DD-r2SCANH run on CaLi2O2 in P-3m1 finished: DD-r²SCANH Eg(min. direct) − Eg(fundamental) = 0.42 eV
r²SCAN run on Ca2S4Zr in Imma finished: crystal density = 2.75 g/cc, cohesive energy per atom = 5.17 eV/atom
Our DFT code (r2SCAN) run on GaAs grown at 800 °C (anion share 0) with Zn at a doping level of 10^18.7 cm⁻³ (remark: in holes, at the solubility limit) finished: log₁₀(doping limit/cm⁻³) = 19.81
VASP (PBEsol with hybrid band edges) run on CdTe grown at 900 °C and anion share 0.1 with P and S doping concentrations of 10^17 and 10^17.5 cm⁻³ (remark: in holes, at the solubility limit) finished: log₁₀(doping limit/cm⁻³) = 18.16
r²SCAN run on BaCu2S2 in Pnma finished: formation energy per atom = -1.12 eV/atom
r²SCAN run on LiN3Si2 in Cmc2_1, point defect V(Si)× finished: total magnetic moment change ΔM upon vacancy formation = 0.00 μ_B
r²SCAN run on LuSiU in P4/nmm finished: net spin moment = 0.18 μB per atom
RPBE run on Cu2LaSi2 in I4/mmm, (103) surface finished: RPBE molecular adsorption energy of N2 = -0.13 eV
PBE run on NiAs-type platinum monobismuthide finished: atomic volume = 23.7 Å^3/atom; vs experiment: volume = 22.13 Å³/atom (diffraction)
r²SCAN run on LaP2Ru2 in I4/mmm finished: formation energy per atom = -1.16 eV/atom
r2SCAN+rVV10 run on RbKPtGe in P3m1 finished: crystal density = 4.84 g/cc, formation energy ΔEcp relative to the most competing phases = 36 meV/atom, cohesive energy per atom = 3.28 eV/atom, electronic density of states at the Fermi level N(EF) = 0.31 per eV per atom
PBE run on BaIn3Sn2Y4 in P4/mmm finished: atomic volume = 28.8 Å^3/atom
PBE run on rock-salt zirconium nitride in Fm-3m finished: formation energy per atom = -1.73 eV/atom; vs experiment: formation enthalpy = -87 kcal/mol, or -1.89 eV/atom (298 K)
r²SCAN run on LuNdO2Se in Pnnm, (010) surface finished: E_surf = 0.80 J/m2
VASP (PBEsol) run on 45% SnO2-alloyed GeO2 (dopant: Al at 10^20/cm³, T_growth: 700 °C, anion share: 1, hydrogen pressure during growth: 10^−4 bar) (remark: hydrogen from H2 or its compound with the anion, whichever gives it the lower chemical potential) finished: Fermi energy εF at a temperature of 300 K = 0.00709 eV, log₁₀(compensating charge density/cm⁻³) = 14.39, supersaturation (μ − μ_sat) = 0.167 eV
r²SCAN run on BeOs2Si in Fm-3m finished: net spin moment = 0.00 μB per atom